Calculated properties

r2SCAN+rVV10 run on Cu2C4N2H3SCl [P-1] finished: E_form = -0.09 eV/atom
r2SCAN+rVV10 run on CsMnUTe3 [Cmcm] finished: E_form = -1.06 eV/atom
r2SCAN+U+rVV10 run on trigonal Rb₂LiCrBr₆ [P-3m1, No. 164] finished: rubidium electric field gradient (Vzz) = 1.82 ×10²¹ V/m², asymmetry parameter η of the Rb EFG tensor = 0.00, Rb NQCC (absolute value) = 5.87 MHz, highest Rb NQR frequency = 2.94 MHz, lithium electric field gradient (Vzz) = 0.027 ×10²¹ V/m², asymmetry parameter η of the Li EFG tensor = 0.00
r2SCAN+rVV10 run on tetragonal K₄Ru₂OCl₁₀ [I4/mmm, No. 139] finished: valence-band separation Ev1 − Ev2 = 0.00 eV
r2SCAN meta-GGA run on Li2InRhO4 [P2/m] finished: hole effective mass at 6° from the c axis = 1.5 mₑ, effective mass of holes in the b direction = 2.4 mₑ, mh* (6° from a*) = 4.6 mₑ
r2SCAN + spin-orbit coupling run on orthorhombic CaAc₂H₈ [Immm, No. 71] finished: VB spin splitting = 0.00 meV, valence-band linear Rashba/Dresselhaus spin-splitting coefficient = 0.00 eV Å, conduction-electron spin splitting = 0.00 meV, conduction-band spin-splitting coefficient α = 0.00 eV Å
r2SCAN+rVV10 run on cubic Mg₃MnSe₄ [P-43m, No. 215] finished: magnetic moment per atom = 0.00 μ_B/atom
r2SCAN+rVV10 run on C12H13N2O8V [P-1] finished: me* (18° from [110]) = 3.3 mₑ, me* (6° from [1−10]) = 4.3 mₑ
r2SCAN meta-GGA run on orthorhombic PtCuZn₂ [Pmmn, No. 59] finished: bandwidth of hyperbolic dispersion = 0.00 eV, absorptive part ε2 of the interband dielectric function averaged from 800 to 2500 nm = 36
r2SCAN meta-GGA run on orthorhombic AgAu₂Zn [Immm, No. 71] finished: free-carrier plasma energy without interband screening = 8.19 eV, smallest eigenvalue of the unscreened plasma frequency tensor = 7.92 eV, plasmonic figure of merit −ε′/ε″ at 633 nm = 2.1, percentage of solar radiation absorbed by an opaque slab = 20 %, daylight transmittance of a 10 nm film = 40 %, bandwidth of hyperbolic dispersion = 0.00 eV
r2SCAN+U run on CsBaPuBr6 [P-31c] finished: average QTAIM atomic volume of Cs = 41.5 Å^3, average QTAIM atomic volume of Ba = 29.2 Å^3, average QTAIM atomic volume of Pu = 21.6 Å^3, average QTAIM atomic volume of Br = 45.3 Å^3
r2SCAN meta-GGA run on tetragonal Ti₃Pt₄Sb₄ [I-42m, No. 121], 121Sb nuclear gamma resonance (NGR) spectrum finished: ⟨δ⟩ relative to InSb = 1.86 mm/s
r2SCAN+rVV10 run on Tl3SeF [P21/m] finished: mean atoms-in-molecules (AIM) charge on Tl = 0.57 e, mean atoms-in-molecules (AIM) charge on Se = -0.89 e, mean atoms-in-molecules (AIM) charge on F = -0.80 e
r2SCAN meta-GGA run on monoclinic GdNbO₄ [C2/c, No. 15] finished: B/G = 2.42, P-wave velocity VP = 5.70 km s⁻¹, transverse elastic wave velocity vt = 2.94 km s⁻¹, mean acoustic wave velocity = 3.30 km s⁻¹, TD = 421 K, minimal lattice thermal conductivity (k_min) = 1.2 W/m·K
r2SCAN meta-GGA run on hexagonal HfIrGe [P-62m, No. 189] finished: average QTAIM atomic volume of Hf = 12.9 Å^3, average QTAIM atomic volume of Ir = 22.2 Å^3, average QTAIM atomic volume of Ge = 15.8 Å^3
r2SCAN meta-GGA run on Sc2CuAl8 [P4/mmm] finished: free-carrier plasma energy without interband screening = 4.82 eV, smallest eigenvalue of the unscreened plasma frequency tensor = 3.49 eV, lowest-energy plasmon = 15.65 eV, percentage of solar radiation absorbed by an opaque slab = 39 %, daylight transmittance of a 10 nm film = 15 %, bandwidth of hyperbolic dispersion = 0.00 eV
r2SCAN shifted to the HSE06 gap run on tetragonal FrK₂CoO₂ [I4/mmm, No. 139] finished: calculated E_onset − Eg = 0.00 eV, direct optical absorption onset E_onset at 10 μm⁻¹ = 3.71 eV, absorption coefficient at 589 nm from direct transitions = 0.00 per μm, ideal solar conversion efficiency of a 0.5 micron thick PV cell without phonon-assisted absorption = 12.5 %
r2SCAN+rVV10 shifted to the HSE06 gap run on monoclinic Cs₃SmEr₂Se₆ [C2/m, No. 12] (remark: 4f levels left out) finished: direct optical absorption onset E_onset at 1 μm⁻¹ = 3.30 eV, calculated E_onset − Eg = 0.74 eV, direct optical absorption onset E_onset at 10 μm⁻¹ = 3.39 eV, absorption coefficient at 589 nm from direct transitions = 0.00 per μm, ideal solar conversion efficiency of a 0.5 micron thick PV cell without phonon-assisted absorption = 1.8 %
r2SCAN+rVV10 run on tetragonal La₈GeAs₅ [I-4, No. 82] finished: ħω_p = 2.11 eV, rms electron group velocity at EF = 2.18 ×10⁵ m/s, resistivity–mean free path product (ρλ) = 25.4 ×10⁻¹⁶ Ω m², lowest plasma frequency ωp = 2.09 eV, largest intraband plasma frequency = 2.15 eV, resistivity–mean free path product along the best axis = 25.4 ×10⁻¹⁶ Ω m²
r2SCAN meta-GGA run on hexagonal Hf₂TaInC₂ [P6₃/mmc, No. 194] finished: carbon electric field gradient (Vzz) = 0.27 ×10²¹ V/m², asymmetry parameter η of the C EFG tensor = 0.00
r2SCAN+U run on Ba8CoNb6O24 [P-3m1] finished: average QTAIM atomic volume of Ba = 21.6 Å^3, average QTAIM atomic volume of Co = 9.2 Å^3, average QTAIM atomic volume of Nb = 9.1 Å^3, average QTAIM atomic volume of O = 13.1 Å^3
r2SCAN meta-GGA run on Sr4Ag2Zn [R-3m] finished: average QTAIM atomic volume of Sr = 24.8 Å^3, average QTAIM atomic volume of Ag = 50.5 Å^3, average QTAIM atomic volume of Zn = 36.2 Å^3
r2SCAN meta-GGA run on LiMg6ScO8 [P4/mmm] finished: valence-band separation Ev1 − Ev2 = 0.03 eV
r2SCAN meta-GGA run on tetragonal LuRu₂Si₂ [I4/mmm, No. 139] finished: atomic volume = 16.1 Å3/atom; vs observed: volume 16.06 Å³/atom (diffraction)